formula & space group & system & measured & theory & remark & result \\
\hline
tetragonal CsO2 & - & biaxially strained by -2% in the (001) plane & unstrained CsO2 (I4/mmm): highest zone-centre phonon 1137 cm⁻¹ (300 K, Raman) & LDA & without LO-TO splitting & top zone-centre optical mode 1203 cm^-1 \\
Cr3Si-type Nb3Pt & - & - & a = 5.159 Å (diffraction), density 11.5 g/cm³ & PBEsol & - & lattice parameter a 5.127 Å; crystal density 11.68 g/cm3; mean NN distance 2.639 Å; shortest Pt–X distance (X in the first shell) 2.866 Å; maximum distance from Pt to its first-shell neighbors 2.866 Å \\
AlB2 & P6/mmm, No. 191 & biaxially strained by -4.5% in the (0001) plane, cell otherwise fixed & - & AM05 & - & electronic DOS in a window of about ±0.2 eV centered on the Fermi energy 0.123 states/eV per atom \\
InGaTe2 & I222 & +0.8% biaxial strain in the (001) plane & - & PBE & - & volume per atom 31.5 Å3/atom \\
Al4P3As & Amm2 & -3.6% biaxial strain in the (001) plane & - & PBE0@PBE & - & calculated minimum direct energy gap 2.776 eV \\
Li2TaNbO6 & R-3 & - & - & LDA & - & calculated minimum direct energy gap 2.996 eV \\
La2ScInO6 & Fm-3m, No. 225 & - & - & PBEsol & - & volume per atom 13.5 Å3/atom \\
Mn2SiO4 & Fd-3m & - & - & PET-OMat-S (machine-learned potential) & not the ground state; without LO-TO splitting & top zone-centre optical mode 781 cm^-1 \\
Mn6IrPd & P-6m2, No. 187 & - & - & PBEsol & - & electronic DOS in a window of about ±0.2 eV centered on the Fermi energy 0.726 states/eV per atom \\
La2FeAlO6 & P4/mmm, No. 123 & under 8 GPa pressure & - & PBE & doubtful & total magnetic moment per atom 0.23 μB per atom \\
cinnabar-type HgSe & - & - & HgSe (zinc blende, F-43m): hole mass 0.78 m_e (single value) & PBEsol+D3(BJ) & - & directionally averaged hole effective mass (harmonic mean) 0.630 m_0 \\
CaZn2CdO4 & Pm, No. 6 & - & - & PBE & - & conduction-band effective mass 0.18 m_0 \\
PbHgS2 & R3m, No. 160 & - & - & PBE+D3(BJ) & without LO-TO splitting & top zone-centre optical mode 240 cm^-1 \\
RbNaGeAs2 & Ima2 & - & - & PBE & - & heat of formation -0.32 eV/atom \\
anduoite (RuAs2) & - & - & - & PBE & - & bulk modulus 148 GPa \\
BiPb2TaO6 & C2/m & - & - & PET-OMat-S (machine-learned potential) & - & bulk modulus 118 GPa \\
CaMg9Co2 & P6/mmm, No. 191 & -0.8% uniaxial strain parallel to [1-100] & - & CHGNet 0.3.0 (machine-learned potential) & - & energy relative to the unstrained structure 0.147 meV per atom; applied uniaxial stress (σ > 0 for tension) -0.264 GPa \\
SnSi9 & R3m, No. 160 & - & - & PET-MAD-S 1.6 (machine-learned potential) & - & bulk modulus 80 GPa \\
ZnHgS2 & P3m1 & - & - & Stillinger-Weber (force field) & - & VRH shear modulus G 28.09 GPa; VRH-averaged elastic modulus E 76.06 GPa; C11 130.3 GPa; C12 67.36 GPa; C13 63.91 GPa; C33 130.1 GPa \\
SrCaRu2O6 & P4/mmm & - & - & CHGNet 0.3.0 (machine-learned potential) & without LO-TO splitting & top zone-centre optical mode 709 cm^-1 \\
half-Heusler TiNiSi & - & - & - & SevenNet-0+D3(BJ) (machine-learned potential) & without LO-TO splitting & top zone-centre optical mode 323 cm^-1 \\
ErGa2 & P6/mmm, No. 191 & biaxially strained by +0.5% in the (10-10) plane & unstrained ErGa2 (P6/mmm): volume 20.26 Å³/atom (diffraction) & PBEsol & - & volume per atom 19.6 Å3/atom \\
stishovite (SiO2) & - & - & bulk modulus 298 GPa (stishovite, isothermal, Birch-Murnaghan fit with K' = 0.7, static compression X-ray diffraction) & LDA & - & bulk modulus 313 GPa \\
GeSiO4 & P21, No. 4 & biaxially strained by +0.75% in the (001) plane & - & PBEsol & - & energy relative to the unstrained structure 0.070 meV per atom; average of the two in-plane principal stresses (tension taken as positive) 0.355 GPa \\
NbWV2O8 & Cmm2, No. 35 & biaxially strained by +2.4% in the (100) plane & - & SevenNet-0 (machine-learned potential) & doubtful: it relaxed to a cell whose proportions differ from the given one's by over 8% & energy relative to the unstrained structure 16.62 meV per atom; average of the two in-plane principal stresses (tension taken as positive) 9.212 GPa \\
Cu2InAlO4 & P2/m, No. 10 & - & - & MACE-MPA-0 (machine-learned potential) & without LO-TO splitting & top zone-centre optical mode 655 cm^-1 \\
Sm3InN & Pm-3m & +1.5% uniaxial strain along [001] & - & PBE & - & total magnetic moment per atom 3.45 μB per atom \\
TiTaAlC & P-3m1, No. 164 & - & - & PBEsol & - & lattice parameter a 3.058 Å; c 13.76 Å; crystal density 7.982 g/cm3; mean NN distance 2.311 Å; shortest Ta–X distance (X in the first shell) 2.161 Å; maximum distance from Ta to its first-shell neighbors 2.161 Å \\
Al2SeS & P3m1, No. 156 & using the Ga2SeS cell parameters & - & PBEsol+D3 & - & calculated energy gap 0.97 eV \\
FeCoPtNi & Pmmm, No. 47 & - & - & PW91 & - & electronic DOS in a window of about ±0.2 eV centered on the Fermi energy 0.737 states/eV per atom; Fermi-surface average of vF 3.601 10⁵ m/s; spin polarisation near the Fermi level -55.89 %; largest local magnetic moment (spin contribution) 2.933 μ_B \\
Cd7S3Se2Te2 & Imm2, No. 44 & - & - & SevenNet-l3i5 (machine-learned potential) & - & volume per atom 29.8 Å3/atom \\
CuTaO3 & R-3c & - & - & PBEsol & doubtful & directionally averaged hole effective mass (harmonic mean) 2.616 m_0 \\